DFT results

Formula & Space group & Functional & Cell volume per atom [Å³/atom] & experiment \\
\hline
CdPu4O12 & C2/m & r2SCAN+U & 16.3 & - \\
trigonal KGd(SeO$_{4}$)$_{2}$ & P$\bar{3}$m1, No. 164 & DFT-r2SCAN & 17.7 & - \\
monoclinic Cu-Au-Zn compound Cu$_{6}$AuZn$_{2}$ & C2/m, No. 12 & DFT-r2SCAN & 12.6 & - \\
cubic strontium lanthanum gold germanide (SrLaAuGe) & F$\bar{4}$3m, No. 216 & DFT-r2SCAN & 27.3 & - \\
HfZrBi & I4mm & DFT-r2SCAN & 23.2 & - \\
SrLaAsO & Pmc21 & r2SCAN+rVV10 & 27.3 & - \\
EuInN & P4/nmm & DFT-r2SCAN & 19.2 & - \\
triclinic thallium strontium plutonium chloride (Tl$_{2}$SrPuCl$_{8}$) & P$\bar{1}$, No. 2 & r2SCAN+U & 34.6 & - \\
cubic Ta-Co compound Ta$_{3}$Co & Pm$\bar{3}$n, No. 223 & DFT-r2SCAN & 16.2 & - \\
orthorhombic Co-Ni compound Co$_{2}$Ni & Immm, No. 71 & DFT-r2SCAN & 10.6 & - \\
AuAsAt & P-1 & r2SCAN+rVV10 & 31.2 & - \\
tetragonal Sc-Mg-Hf compound Sc$_{5}$Mg$_{2}$Hf & I4/mmm, No. 139 & DFT-r2SCAN & 23.8 & - \\
triclinic WTe$_{3}$SeBr & P$\bar{1}$, No. 2 & r2SCAN+rVV10 & 29.4 & - \\
hexagonal Ba-Pd-Ag compound BaPd$_{2}$Ag$_{3}$ & P6/mmm, No. 191 & DFT-r2SCAN & 21.0 & - \\
orthorhombic Sc-Ni-Sn compound ScNiSn$_{2}$ & Cmcm, No. 63 & DFT-r2SCAN & 20.7 & - \\
triclinic C$_{14}$H$_{21}$NO$_{4}$ & P$\bar{1}$, No. 2 & r2SCAN+rVV10 & 8.3 & - \\
trigonal TaHS & P$\bar{3}$m1, No. 164 & r2SCAN+rVV10 & 13.5 & - \\
C7H4N2O2Se & P21 & r2SCAN+rVV10 & 11.6 & volume = 12.51 Å³/atom (273 K, diffraction) \\
cubic niobium indium silicide (Nb$_{6}$InSi) & Pm$\bar{3}$, No. 200 & DFT-r2SCAN & 17.6 & - \\
RbSrPuCl6 & P-31c & r2SCAN+rVV10 & 34.5 & - \\
rhombohedral NaLaTi$_{2}$O$_{6}$ (sodium lanthanum titanate) & R3, No. 146 & DFT-r2SCAN & 11.6 & - \\
ErGa2 & P6/mmm & DFT-r2SCAN & 20.2 & volume = 20.66 Å³/atom (diffraction) \\
orthorhombic V-Mo-Cr compound V$_{6}$MoCr & Cmmm, No. 65 & DFT-r2SCAN & 13.4 & - \\
monoclinic Ba-Sr-Ag compound Ba$_{2}$Sr$_{2}$Ag$_{3}$ & C2/m, No. 12 & DFT-r2SCAN & 41.4 & - \\